Calculated properties

HSE06 predicts that the alpha-quartz SiO2 (0001) surface (P3221) (9.1-Å-thick slab) has a theoretical min. direct gap of 5.545 eV. Measurements on bulk SiO2 (P42/mnm) find an optical gap of 8.75 eV (single crystal, 290 K, optical absorption threshold).
PBE0@PBE gives the HInO2 (100) surface (Pmn21) (4.9-Å-thick slab) a theoretical min. direct gap of 4.000 eV. Measurements on HInO2 (Pmn21) find an optical gap of 3.7 eV (at an unstated temperature, by diffuse reflectance, on a powder).